DFT results

CsI (cesium iodide), (001) film, about 8 Å thick | PBEsol | ionization energy: 5.48 eV
InAl₅N₆ [Cm], neutral Cu at an interstitial site (Cuᵢ), 36-atom cell | PBE | largest shift of a host atom: 0.184 Å
Ta3CrSe8, sheet | LDA | calculated band gap: 0.00 eV
(110)-oriented ZrGeTe₄ surface [Cmc2₁], 3.8 Å film | PBEsol | electron affinity: 3.98 eV
Ti8Si7Ge [C2/m], neutral H interstitial, 32-atom cell | PBEsol | largest shift of a host atom: 0.407 Å
Sc₂O₃ (scandium(III) oxide) [P3̄m1], (0001) surface, 22.2 Å film | HSE06 | ionization energy: 7.90 eV
Ge8S2Se3Te3 [Pm], neutral Se vacancy (site 2 of 3), 32-atom cell, from the pure elements | rVV10 | formation energy: 2.18 eV
Cd3SSe2 [Cm], neutral Se vacancy (site 4 of 4), 24-atom cell, from the pure elements | LDA (remark: doubtful: it includes the strain energy of another functional's geometry) | formation energy: 2.73 eV
(110)-oriented CsCl-type iron rhodium surface, 6.3 Å film | PBEsol | calculated band gap: 0.00 eV
GeCrTe₃ [R3̄] | PBE+D3(BJ) | lattice constant a: 6.819 Å | lattice constant c: 19.74 Å | density: 6.359 g/cm³ | mean distance to the nearest neighbour: 2.590 Å | mean spacing of the layers: 6.580 Å; vs experimental value: a = 6.829, c = 20.58 Å (powder X-ray diffraction), density = 6.091 g/cm³ (trigonal, 293 K, calculated from X-ray cell)
CdHgZn2S4 [Cm] | PBEsol | transverse speed of sound in a polycrystal: 2.047 km/s | elastic Debye temperature: 244.4 K
CoV2O4 [Fd-3m] | PBEsol (remark: doubtful) | lattice constant a: 8.238 Å; vs experimental value: a = 8.407 Å (cubic spinel, powder, diffraction)